DFT results

beta-TaNO in P21/c, -3.6% uniaxial strain along [001], other dimensions held by CHGNet 0.3.0 (machine-learned potential) (remark: without LO-TO splitting) -> top zone-centre optical mode 746 cm-1; vs observed: unstrained TaNO (P21/c): highest zone-centre phonon 835 cm⁻¹ (powder, Raman at ambient conditions)
Pb3ZrHf2O9 in P4/mmm by MACE-MPA-0 (machine-learned potential) -> V/N 14.5 A^3/atom
Ba2Mn2Sb2O in P63/mmc, +2% biaxial strain in the (0001) plane by MACE-MPA-0 (machine-learned potential) -> strain energy per atom 5.797 meV/atom, mean in-plane normal stress in the tension-positive convention 1.593 GPa
Ta2Nb2TiC5 in Cm by LDA (remark: doubtful: it includes the strain energy of another functional's geometry) -> formation energy -0.74 eV per atom
NiH2O2, 2D sheet by HSE -> maximum local spin moment 1.685 Bohr magnetons
TaTiSiGe in Pm by r²SCAN+rVV10 (remark: doubtful: it includes the strain energy of another functional's geometry) -> formation energy -0.49 eV per atom
Al3V3As8 in P-6 by GGA-PBEsol -> V/N 24.0 A^3/atom
TiNb7N8 in P2/m by WC -> electronic density of states near the Fermi level (within about 0.4 eV) 0.434 states/eV per atom
SiGe in R-3m, -2% uniaxial strain along [11-20] by PET-OMat-S (machine-learned potential) -> lowest optical phonon frequency at Γ (imaginary shown as negative) 74.60 cm-1
Mo2S3Te in P-6m2, P3m1 order with 12% unlike pairs by rev-vdW-DF2 -> formation energy -0.78 eV per atom
Li2BiNbO6 in R3 by GGA-PBE -> computed minimum direct band gap 1.516 eV
TaCrMoC3 in P3m1, +1% biaxial strain parallel to (0001) by r²SCAN -> electronic density of states near the Fermi level (within about 0.2 eV) 0.449 states/eV per atom, spin polarization ratio near the Fermi energy 13.50 %, maximum local spin moment 2.050 Bohr magnetons
LiCrS2 in P-3m1 by vdW-DF-cx (remark: not the ground state) -> total magnetic moment per atom 0.75 μ_B/atom
Ga2AlAs3 in I-4m2, under uniaxial strain of +3% in the [110] direction by HSE06@PBE -> computed band gap 1.13 eV
HfSi4C5 in R3m by PET-MAD-S 1.6 (machine-learned potential) -> elastic stiffness constant C11 400.3 GPa, elastic stiffness constant C12 118.7 GPa, elastic stiffness constant C13 75.96 GPa, elastic stiffness constant C33 473.6 GPa, elastic stiffness constant C44 -38.16 GPa
Ba2RuNbO6 in P4/mmm by WC -> total magnetic moment per atom 0.10 μ_B/atom